formula & symmetry & case & method & remark & result & lab value \\
\hline
S₇SeSn₂Zr₂ & - & 2D sheet & HSE06 & - & electron affinity χ 6.0 eV & - \\
orthorhombic iron orthoniobate & Cmmm & - & MACE-MPA-0 (machine-learned potential) & not the ground state & mean atomic volume 12 Å3/atom & FeNbO4 (P2/c): volume = 10.82 Å³/atom (diffraction) \\
rhombohedral MgO₆Sn₂Zn & R3 & neutral Sn vacancy defect (site 1 of 2), 40-atom supercell & PBEsol & - & net spin magnetic moment per cell 4 μ_B; max. atomic spin moment ms 0.471 μ_B & - \\
cubic Co₃RuSi₈ & Pm3̄m & - & PET-OMat-S (machine-learned potential) & - & B0 173 GPa & - \\
tetragonal BiKZn & P4/nmm & (100) facet, 7.1 Å thick & PBEsol & - & average nearest-neighbor distance 2.994 Å; z_max − z_min of the slab's atomic positions 5.274 Å; minimum nearest-neighbour distance 2.719 Å & - \\
orthorhombic titanium monosilicide & Cmmm & - & LDA & - & electronic density of states near the Fermi level (within about 0.4 eV) 0.579 states/eV per atom & - \\
orthorhombic distrontium cuprate & Immm & - & r2SCAN & - & electronic density of states near the Fermi level (within about 0.4 eV) 0.128 states/eV per atom & - \\
cubic CGe₃Si₄ & P4̄3m & neutral Ge-on-C antisite, 32 atoms per supercell, pure elements as reference & LDA & - & E_form -1.6 eV & - \\
trigonal CdMgO₄Zn₂ & P3m1 & - & LDA & - & wavenumber of the lowest-lying optical phonon at the Brillouin zone centre (negative if imaginary) 46.94 cm-1 & - \\
tetragonal PbS₂Sn & P4/mmm & - & PBE & - & mean atomic volume 26 Å3/atom & - \\
monoclinic In₃SSeTe & Cm & 2D sheet, N = 2 layers & LDA & doubtful & electron affinity χ 4.7 eV & - \\
PtCdSb3 & I4mm & - & r2SCAN & doubtful: it includes the strain energy of another functional's geometry & ΔEf 0.1 eV/atom & - \\
beta-silicon carbide & - & substitutional N impurity at the C site, substitution level 1/27 & PBE+D3(BJ) & doubtful & net spin magnetic moment per cell 0.299 μ_B; max. atomic spin moment ms 0.004 μ_B & - \\
orthorhombic perovskite lanthanum scandate & - & (100) facet, 8.7 Å thick & MACE-MPA-0 (machine-learned potential) & - & specific surface energy 1.0 J/m² & - \\
hexagonal C₂SiTi & P6₃mc & (112̄0) facet, 8.1 Å thick & PW91 & - & electron affinity χ 3.4 eV & - \\
monoclinic BRbSe₃ & P2₁/c & - & r2SCAN & - & conduction-band effective mass 1.03 mₑ & - \\
CdI2-type tin(IV) selenide & - & - & HSE06 & - & calculated energy band gap 1.3 eV & band gap = 1.0 eV \\
L12 TiCo3 & Pm-3m & - & PBE & - & electronic density of states near the Fermi level (within about 0.2 eV) 1.369 states/eV per atom; Fermi velocity averaged over the Fermi surface 2.361 10⁵ m/s; spin polarization near EF -34.00 %; max. atomic spin moment ms 0.849 μ_B & - \\
monoclinic GeN₂OSi & Cc & - & PBE & - & ε(0) 7 & - \\
monoclinic GeSiSn & C2/m & (100) facet, hydrogen-terminated film, 6.2 Å thick & HSEsol & - & electron affinity χ 3.4 eV & - \\
2H-AlAuO₂ & - & neutral O vacancy defect, 32 atoms per supercell, pure elements as reference & PBEsol & doubtful & E_form 4.1 eV & - \\
tetragonal dinickel boride & I4/mcm & (101) facet, 6.4 Å thick & vdW-DF-cx & doubtful: it includes the strain energy of another functional's geometry & specific surface energy 2.8 J/m² & - \\
SrAgSeF & P4/nmm & As substituting for Se, 25% As & PBE & - & cell length a 4.200 Å; unit cell dimension c 9.422 Å; ⟨dNN⟩ (dopant site, 4-fold coordination) 2.674 Å; volumetric strain based on volume per atom 0.501 % & - \\
orthorhombic copper antimony disulfide & Pnma & - & HSEsol & - & calculated energy band gap 1.4 eV & optical gap = 1.4 eV (taken as an indirect edge, at an unstated temperature, by diffuse reflectance, on a powder) \\
monoclinic barium disulfide & C2/c & neutral O interstitial, supercell of 24 atoms, under sulfur-rich conditions & MACE-MPA-0+D3(BJ) (machine-learned potential) & - & E_form -1.5 eV & - \\
monoclinic Ge₂N₄Si & Pm & - & vdW-DF-cx & doubtful: it includes the strain energy of another functional's geometry & ΔEf -0.5 eV/atom & - \\
ZrO2 & P42/nmc & (100) surface, 9.0 Å film & PBE & - & ionization potential (IP) 5.1 eV & - \\
monoclinic B₈CrFe & P2/m & - & PBEsol & - & electronic density of states near the Fermi level (within about 0.4 eV) 0.246 states/eV per atom; mixing energy relative to FeB₄ and CrB₄ in the Pnnm structure -4.348 meV per atom & - \\
LaAgOS & P4/nmm & (100) surface, 4.0 Å film & PBE+D3(BJ) & doubtful: it includes the strain energy of another functional's geometry & specific surface energy 1.0 J/m² & - \\
α-quartz silicon dioxide & - & (0001) facet, 16.3 Å thick & HSE06@PBE & - & calculated lowest direct band-gap energy E_dir 5.823 eV & bulk SiO2 (P42/mnm): optical gap = 8.75 eV (single crystal, 290 K, optical absorption threshold) \\
hexagonal CInV₂ & P6₃/mmc & +1.5% biaxial strain in the (0001) plane, indexed on the ordered cell & LDA & - & electronic density of states near the Fermi level (within about 0.4 eV) 0.704 states/eV per atom & - \\
YSc6InN8 & Cmmm & neutral In-on-Sc antisite (site 2 of 3), 32-atom cell, from the pure elements & r2SCAN & doubtful: it includes the strain energy of another functional's geometry & E_form 4.7 eV & - \\